First-principles data

| Crystal | Space group | Case | Functional | Result | experiment |
|---|---|---|---|---|---|
| Fe2 O9 S2 | C2/m | - | r2SCAN+U | shear modulus G 26 GPa; Young's modulus 66 GPa | - |
| KTeF5 (potassium pentafluorotellurate(IV)) | Pbcm | - | r²SCAN | V/N 17.3 Å^3/atom | volume 17.48 Å³/atom (diffraction) |
| Be1 Se2 Zn1 | I-42d | - | r²SCAN | E_form -0.88 eV/atom | - |
| F5 Fe1 Li2 | C2/c | - | r2SCAN+U | maximum local moment m_max 4.06 μB; saturation magnetization 0.00 T; energy change from FM to the most stable non-FM ordering -18 meV per magnetic atom | - |
| (101) In1 Ni2 Sc6 surface | Immm | without spin polarization | r²SCAN | E_vac − EF 3.84 eV | - |
| Cs3ScF6 (tricesium hexafluoroscandate) | P4/mnc | - | HSE06 | calculated electronic band gap 8.53 eV | - |
| F5 Na1 Sn1 | C2/c | - | HSE06 | calculated smallest valence-to-conduction band separation at the same k-point 6.96 eV | - |
| high-temperature hexagonal barium aluminum oxide | - | - | r2SCAN+rVV10 | shear modulus G 43 GPa; Young's modulus 113 GPa | - |